Computed values

1. normal spinel Mg2TiO4 (Fd-3m), neutral O vacancy: r2SCAN with the RPA's correction O vacancy formation energy with RPA correction 6.84 eV
2. BaCu2O4 (P4/mnc): r2SCAN+U bulk modulus K 63 GPa
3. Ge7PoO16(100) (P2): r²SCAN (remark: perhaps lowered by a distortion) surface energy γ 1.05 J/m²
4. Zr9C2N4 (P-3c1): r²SCAN bulk modulus K 197 GPa
5. indium aluminum phosphide (InAl3P4) (Pmn21): DD-RSH-CAM with spin-orbit coupling computed minimum direct energy gap less the fundamental gap with the dielectric-dependent range-separated hybrid DD-RSH-CAM 0.14 eV
6. nickel gallium silicide (Ni2GaSi3) (P-4m2): r²SCAN bulk modulus K 163 GPa
7. La23MoO26(O2)11 (Pm): r²SCAN (remark: the magnetic order is undecided) maximum local magnetic moment 0.42 μ_B, magnetization 0.01 T, min(E_non-FM) − E_FM 0.0 meV per magnetic atom
8. cerium gallium oxide (CeGaO3) (Pnma): r2SCAN+U bulk modulus K 182 GPa
9. intermetallic FePd (P2/m): r²SCAN magnetic moment 1.71 μB/atom; vs measured: Fe0.5Pd0.5 (alloy, Fm-3m): saturation moment per atom = 1.586 μB
10. LiCaMgAl2SbTe4 (P1): r2SCAN+rVV10 E_f -0.83 eV atom⁻¹
11. VRe4B3 (I4/mcm), (102) surface: GGA-PBEsol vacuum work function 4.91 eV
12. B20 PtGa: r²SCAN modulus of rigidity 62 GPa, Young's modulus E 168 GPa
13. scandium zinc aluminum nitride (Sc3Zn2AlN) (Fd-3m): GGA-PBEsol E_f -0.92 eV atom⁻¹
14. lead gallium tantalum oxide (Pb2GaTaO6) (R3), Tl at the Pb position: the study of a defect (r2SCAN, against HSE06's band edges) defect formation energy E_f (E_F at midgap, most favorable chemical potentials) -0.01 eV
15. silver tantalum telluride (Ag3TaTe4) (I-42m), (001)-oriented surface: r²SCAN surface energy γ 0.01 J/m²
16. SiTe2 (P63mc): r2SCAN+D4 modulus of rigidity 10 GPa, Young's modulus E 26 GPa
17. B1 HoTe: r2SCAN+rVV10 (remark: 4f moments left out) magnetic moment 0.00 μB/atom
18. zinc tin telluride (Zn26SnTe27) (Cm): r2SCAN+rVV10 density 5.68 g/cm³, ΔE vs. competing phases 27 meV/atom, atomization energy per atom 2.60 eV atom⁻¹
19. Sr3(BO3)2 (R-3c): HSE computed lowest direct bandgap 6.31 eV
20. manganese rhodium antimonide (Mn2Rh3Sb) (P-3m1), (10-12)-oriented surface: r²SCAN vacuum work function 4.17 eV
21. dreyerite (BiVO4): r2SCANh magnetic moment 0.00 μB/atom
22. cesium lanthanum thorium oxide (CsLaTh2O6) (C2/m): HSE volume 17.4 Å^3/atom
23. OsSi2P4 (Cm): DD-r2SCANH with spin-orbit coupling computed E_gap 1.03 eV
24. Zn3BePoTe3 (R3m): r2SCAN+rVV10 magnetic moment 0.00 μB/atom